We ran PET-OMAD-S+D3(BJ) (machine-learned potential) on In5Al2SbAs6 (Imm2) and found that its Hill shear modulus is 25.30 GPa, its Hill Young's modulus E_H is 66.54 GPa, its VRH Poisson's ratio is 0.315, its calculated Vickers hardness (empirical relation) is 3.821 GPa, its isotropic aggregate V_P is 4.182 km/s and its polycrystalline transverse sound velocity is 2.174 km/s.
When zinc-blende AlSb is calculated with GGA-PBE, the Hill shear modulus is 28.77 GPa, the Hill Young's modulus E_H is 72.31 GPa, the elastic constant C11 is 76.56 GPa, the elastic constant C12 is 35.97 GPa and the elastic constant C44 is 36.36 GPa. In experiments on it, the shear modulus is 31.1 GPa (zincblende, isotropic polycrystal average), the Young's modulus is 83 GPa (polycrystal, 298 K), the C11 is 87.65 GPa, the C12 is 43.41 GPa (single crystal, 298 K) and the C44 is 40.76 GPa (single crystal, 298 K).
We ran PET-MAD-S 1.6 (machine-learned potential) on Hf3Ti2NbN6 (Amm2) and found that its Hill shear modulus is 128.5 GPa, its Hill Young's modulus E_H is 325.5 GPa, its VRH Poisson's ratio is 0.266, its isotropic aggregate V_P is 6.283 km/s, its polycrystalline transverse sound velocity is 3.546 km/s and its θ_D^el is 529.0 K.
We ran PET-OMAD-S (machine-learned potential) on GaB5N3As3 (Cm) and found that its Hill shear modulus is 103.8 GPa and its Hill Young's modulus E_H is 256.8 GPa.
When Co2OTe (P21/m) is calculated with SevenNet-0 (machine-learned potential) (remark: doubtful), the Hill shear modulus is 44.45 GPa, the Hill Young's modulus E_H is 121.2 GPa, the VRH Poisson's ratio is 0.363, the isotropic aggregate V_P is 5.171 km/s, the polycrystalline transverse sound velocity is 2.395 km/s and the θ_D^el is 333.2 K.
When Y2In2AlN5 (R-3m) is calculated with MACE-MPA-0+D3(BJ) (machine-learned potential), the Hill shear modulus is 86.18 GPa, the Hill Young's modulus E_H is 221.6 GPa, the elastic constant C11 is 290.3 GPa, the elastic constant C12 is 138.0 GPa, the elastic constant C13 is 87.41 GPa and the elastic constant C33 is 343.5 GPa.
We ran optB88-vdW on Sn4Se3S (Pm-3m) and found that its Hill shear modulus is 29.42 GPa, its Hill Young's modulus E_H is 74.26 GPa, its elastic constant C11 is 127.6 GPa, its elastic constant C12 is 14.16 GPa, its elastic constant C44 is 18.35 GPa and its VRH Poisson's ratio is 0.262.
We ran DFT-LDA on Tl2TeCl6 (Fm-3m) and found that its Hill shear modulus is 10.90 GPa, its Hill Young's modulus E_H is 29.04 GPa, its elastic constant C11 is 40.70 GPa, its elastic constant C12 is 22.95 GPa and its elastic constant C44 is 12.50 GPa.
We ran PET-MAD-S 1.6 (machine-learned potential) on Zn5SSe2Te2 (R3m) and found that its Hill shear modulus is 27.92 GPa, its Hill Young's modulus E_H is 71.92 GPa, its elastic constant C11 is 98.36 GPa, its elastic constant C12 is 36.81 GPa, its elastic constant C13 is 32.57 GPa and its elastic constant C33 is 108.5 GPa.
We ran PET-OMat-S (machine-learned potential) on V2PbGe (Pmmm) and found that its Hill shear modulus is 40.53 GPa, its Hill Young's modulus E_H is 108.4 GPa, its VRH Poisson's ratio is 0.337, its isotropic aggregate V_P is 4.254 km/s, its polycrystalline transverse sound velocity is 2.110 km/s and its θ_D^el is 272.0 K.
When TiC (Fm-3m) (on the lattice of VC) is calculated with PET-MAD-S 1.6 (machine-learned potential), the Hill shear modulus is 236.2 GPa, the Hill Young's modulus E_H is 586.3 GPa, the elastic constant C11 is 829.5 GPa, the elastic constant C12 is 151.9 GPa, the elastic constant C44 is 184.8 GPa and the VRH Poisson's ratio is 0.241. Experiment gives unstrained TiC (Fm-3m) a shear modulus of 188.51 GPa, a C11 of 500 GPa and a C44 of 177 GPa (single crystal). Experiment gives unstrained TiC (NaCl type, Fm-3m) a Young's modulus of 451 GPa (298 K). Experiment gives unstrained TiC (cubic, Fm-3m) a C12 of 113 GPa (single crystal, 298 K). Experiment gives unstrained TiC (rock salt, Fm-3m) a Poisson's ratio of 0.182.
We ran CHGNet 0.3.0 (machine-learned potential) on MgVO3 (Pm-3m) and found that its Hill shear modulus is 44.81 GPa, its Hill Young's modulus E_H is 124.3 GPa, its elastic constant C11 is 227.7 GPa, its elastic constant C12 is 160.6 GPa, its elastic constant C44 is 54.35 GPa and its VRH Poisson's ratio is 0.387.